First-principles data

PBEsol gives zincblende zinc sulphide (F-43m) ((001) in-plane biaxial strain of +0.8%) a mass density of 4.199 g/cc, a ⟨dNN⟩ of 2.322 Å, a shortest S–X distance (X in the first shell) of 2.322 Å and a first-shell S bond distance (max.) of 2.322 Å. When unstrained ZnS (α, cubic, F-43m) is measured, the density is 4.09 g/cm³ (293 K).
PBEsol predicts that cubic Mg3PbSe4 (Pm-3m) has a mass density of 5.414 g/cc, a ⟨dNN⟩ of 2.838 Å, a lattice constant a of 5.675 Å, an average distance between Pb and its 6 nearest neighbours of 2.838 Å and an average distance between Mg and its 6 nearest neighbours of 2.838 Å.
r2SCAN predicts that tetragonal CdPb2S2Se (I4/mmm) has a mass density of 7.253 g/cc, a ⟨dNN⟩ of 2.795 Å, a lattice constant a of 4.180 Å, a cell parameter along the c axis of 17.56 Å and a ⟨dNN⟩ (Cd site, 6-fold coordination) of 2.866 Å.
PBEsol gives rhombohedral RbScS2 (R-3m) a mass density of 3.438 g/cc, a ⟨dNN⟩ of 2.754 Å, a lattice constant a of 3.807 Å, a cell parameter along the c axis of 22.46 Å and a ⟨dNN⟩ (Rb site, 6-fold coordination) of 3.226 Å. Experiment gives it a = 3.83 Å (single crystal, single-crystal X-ray diffraction).
PBEsol predicts that tetragonal ZrTaGe2 (P4/mmm) has a mass density of 9.346 g/cc, a ⟨dNN⟩ of 2.640 Å, a lattice constant a of 3.748 Å, a cell parameter along the c axis of 5.280 Å and a ⟨dNN⟩ (Ge site, 6-fold coordination) of 2.647 Å.
r2SCAN gives Mo2NbCN2 (I4mm) a mass density of 8.326 g/cc, a ⟨dNN⟩ of 2.087 Å, a lattice constant a of 3.025 Å, a cell parameter along the c axis of 14.16 Å and a ⟨dNN⟩ (Mo site, 6-fold coordination) of 2.274 Å.
PBEsol predicts that hexagonal NbP (niobium phosphide) (P-6m2) has a mass density of 6.606 g/cc, a ⟨dNN⟩ of 2.523 Å, a lattice constant a of 3.291 Å, a cell parameter along the c axis of 3.320 Å and a ⟨dNN⟩ (P site, 6-fold coordination) of 2.523 Å. As measured, NbP (α) has a density of 6.4 g/cm³ (X-ray).
r2SCAN gives tetragonal ordered Ga0.5Sc0.25In0.25N (P4mm) a mass density of 6.767 g/cc, a ⟨dNN⟩ of 2.069 Å, a lattice constant a of 3.167 Å, a cell parameter along the c axis of 8.688 Å and a ⟨dNN⟩ (Ga site, 6-fold coordination) of 2.178 Å.
PBEsol predicts that cubic SrIr2 (Fd-3m) ((001) in-plane biaxial strain of +1.5%) has a mass density of 13.88 g/cc, a ⟨dNN⟩ of 2.844 Å, a shortest Ir–X distance (X in the first shell) of 2.699 Å, a first-shell Ir bond distance (max.) of 2.742 Å and an out-of-plane strain normal to (001) of -1.643 %.
PBEsol predicts that rhombohedral Sr2PI (R-3m) has a mass density of 4.135 g/cc, a ⟨dNN⟩ of 3.117 Å, a lattice constant a of 4.470 Å, a cell parameter along the c axis of 23.18 Å and a ⟨dNN⟩ (Sr site, 3-fold coordination) of 2.993 Å.
PBEsol predicts that trigonal Nb2Si (P-3m1) has a mass density of 6.873 g/cc, a ⟨dNN⟩ of 2.531 Å, a lattice constant a of 3.340 Å, a cell parameter along the c axis of 5.351 Å and a ⟨dNN⟩ (Si site, 6-fold coordination) of 2.531 Å.
PBEsol gives rhombohedral Li5Zn2 (R-3m) a mass density of 2.524 g/cc, a ⟨dNN⟩ of 2.657 Å, a lattice constant a of 4.473 Å, a cell parameter along the c axis of 18.85 Å and a ⟨dNN⟩ (Zn site, 14-fold coordination) of 2.898 Å.
PBEsol predicts that fcc lanthanum (Fm-3m) ((001) in-plane biaxial strain of +1%) has a mass density of 6.829 g/cc, a ⟨dNN⟩ of 3.619 Å, a shortest La–X distance (X in the first shell) of 3.619 Å, a first-shell La bond distance (max.) of 3.648 Å and an out-of-plane strain normal to (001) of -0.596 %. When unstrained La (β (cubic), Fm-3m) is measured, the density is 6.17 g/cm³.
PBEsol predicts that cubic Zn4Te3O (P-43m) has a mass density of 5.945 g/cc, a ⟨dNN⟩ of 2.277 Å, a lattice constant a of 5.692 Å, an average distance between Te and its 4 nearest neighbours of 2.623 Å and an average distance between O and its 4 nearest neighbours of 2.069 Å.
PBEsol predicts that rhombohedral LiCoTe2 (R-3m) has a mass density of 6.473 g/cc, a ⟨dNN⟩ of 2.654 Å, a lattice constant a of 3.781 Å, a cell parameter along the c axis of 19.95 Å and a ⟨dNN⟩ (Te site, 6-fold coordination) of 2.758 Å.
PBEsol gives MgGeN2 (R3m) a mass density of 4.332 g/cc, a ⟨dNN⟩ of 1.877 Å, a lattice constant a of 3.199 Å, a cell parameter along the c axis of 16.21 Å and a ⟨dNN⟩ (Mg site, 4-fold coordination) of 2.030 Å. Experiment gives MgGeN2 (Pna21) a density of 4.41 g/cm³ (X-ray density, X-ray powder diffraction).
r2SCAN gives cubic SnAu5 (F-43m) a mass density of 15.47 g/cc, a ⟨dNN⟩ of 2.910 Å, a lattice constant a of 7.796 Å and a ⟨dNN⟩ (Sn site, 16-fold coordination) of 3.268 Å. In the lab, SnAu5 (ζ', hcp, R32) shows a density of 17.08 g/cm³.
PBEsol predicts that monoclinic HfO2 (P21/c) has a mass density of 10.32 g/cc, a ⟨dNN⟩ of 2.065 Å, a lattice constant a of 5.078 Å, a b-axis length of 5.157 Å, a cell parameter along the c axis of 5.246 Å and a conventional unit-cell parameter β of 99.65 deg. Measurements on it find a density of 10.108 g/cm³ (monoclinic, baddeleyite type, 298 K, X-ray density) and a = 5.116, b = 5.172, c = 5.295 Å (on the paper's own axes).
PBEsol predicts that B2 RhIn has a mass density of 11.15 g/cc, a ⟨dNN⟩ of 2.762 Å, a lattice constant a of 3.189 Å and a ⟨dNN⟩ (Rh site, 8-fold coordination) of 2.762 Å. Measurements on it find a = 3.2 Å (CsCl type (B2)).
r2SCAN gives rhombohedral WVC2 (R3m) a mass density of 8.909 g/cc, a ⟨dNN⟩ of 1.970 Å, a lattice constant a of 3.237 Å, a cell parameter along the c axis of 15.95 Å and a ⟨dNN⟩ (V site, 4-fold coordination) of 1.959 Å.
PBEsol predicts that B2 NiAl (Pm-3m) has a mass density of 6.069 g/cc, a ⟨dNN⟩ of 2.478 Å, a lattice constant a of 2.862 Å and a ⟨dNN⟩ (Ni site, 8-fold coordination) of 2.478 Å. When NiAl (Pm-3m) is measured, the density is 5.86 g/cm³ and a = 2.874 Å (CsCl type, single crystal, 298 K).
PBEsol predicts that cubic SnIn2 (Fm-3m) has a mass density of 6.434 g/cc, a ⟨dNN⟩ of 3.079 Å, a lattice constant a of 7.111 Å and a ⟨dNN⟩ (Sn site, 8-fold coordination) of 3.079 Å.
PBEsol predicts that cubic NiRuAl2 (Fm-3m) has a mass density of 7.125 g/cc, a ⟨dNN⟩ of 2.529 Å, a lattice constant a of 5.841 Å, an average distance between Ru and its 8 nearest neighbours of 2.529 Å and an average distance between Ni and its 8 nearest neighbours of 2.529 Å.
PBEsol predicts that scheelite-type BaWO4 (I41/a) has a mass density of 6.481 g/cc, a ⟨dNN⟩ of 1.948 Å, a lattice constant a of 5.614 Å, a cell parameter along the c axis of 12.53 Å and an average distance between Ba and its 8 nearest neighbours of 2.732 Å. In experiments on it, the density is 6.4 g/cm³ (tetragonal) and a = 5.63, c = 12.73 Å (H0_4 type).